1. orthorhombic BiSbSe3 in Pnma, temperature: 300, carriers: electrons, doping: 19: r2SCAN ratio of the best axis's peak power factor with electrons at 300 K by AMSET to the worst axis's at that doping 1.1, peak figure of merit with electrons at 300 K for an assumed lattice 0.33, electrons' deformation potential 2.0 eV, electronic permittivity, as AMSET was given it 15.1
2. monoclinic ZrAgKS3 in P21/m: r2SCAN+rVV10 density 4.01 g/cm³, energy above competing phases -27 meV/atom, cohesive energy 4.60 eV/atom
3. orthorhombic ordered CuTe0.75Se0.25 in Pmm2: r2SCAN energy of formation -0.09 eV/atom
4. trigonal cesium antimony iodide (Cs3Sb2I9) in P-3m1: r2SCAN+rVV10 net moment 0.00 μB/atom
5. tetragonal MgSr2TeO6: a hybrid's calculation of manganese's light (HSE06 ΔSCF on r2SCAN+U's structure, scaled to measurement) energy of Mn²⁺'s emission 1.968 eV
6. rhombohedral PrHI2 in R3m: r2SCAN (remark: 4f moments left out) net moment 0.00 μB/atom
7. monoclinic AlCa3N3 in P21/c: HSE06 computed least direct gap 3.77 eV
8. K2NiF4-type barium orthostannate(0 0 1) surface: r2SCAN+rVV10 ionization energy 3.90 eV
9. monoclinic manganese dihydrogen diphosphate (MnH2P2O7) in C2/c, neutral Mn vacancy: r2SCAN+U change of the net moment by a vacancy 3.89 μB
10. Sr2Rh3Ge in R-3m, (10-11) surface: r2SCAN surface energy 0.96 J/m2
11. Ba2CaTi3O9 in P4/mmm, (001) surface: r2SCAN+rVV10 (remark: from the mean of two faces 3.3 eV apart; about 1.8 eV more on a face of like energy; the crystal distorts in a learned potential) semilocal electron affinity 2.39 eV, semilocal ionisation energy 4.59 eV
12. tetragonal Al2SiTe in I-42d: r2SCAN+rVV10 density 3.32 g/cm³, energy above competing phases 42 meV/atom, cohesive energy 3.88 eV/atom
13. monoclinic manganese(III) metaphosphate (MnP3O9) in Cc: r2SCAN+U density 3.05 g/cm³, energy above competing phases -27 meV/atom
14. Sr10Fe10O27 in Pmm2: r2SCAN (remark: the magnetic order is undecided) largest atomic moment 3.62 μB, magnetisation 0.00 T, size of the spin polarisation at Fermi level 0.00 %, lead of parallel spins over the best other order -28 meV per magnetic atom
15. c-boron phosphide: evGW0 from r2SCAN least direct gap by evGW0 4.62 eV; vs experiment: BP (F-43m): smallest direct gap = 4.25 eV (film, photo- and electroreflectance)
16. orthorhombic dicobalt silicide: r2SCAN elongation of the equilibrium shape 1.039, flatness of the equilibrium shape 1.01, share of the equilibrium shape on its main form of face 26 %, mean surface energy of the equilibrium shape 2.20 J/m², formation energy of a 5 nm particle -0.135 eV per atom, sphericity of the equilibrium shape 0.95